| compound | space group | experiment | method | remark | theoretical band gap [eV] |
|---|---|---|---|---|---|
| NdMg | Pm-3m | - | DFT (r2SCAN) | 4f levels left out | 0.0 |
| alpha-silver difluoride | No. 61 | band gap = 2.2 eV (alpha-AgF2, ceramic, spectroscopic ellipsometry) | GW (G₀W₀@r2SCAN) | - | 1.9 |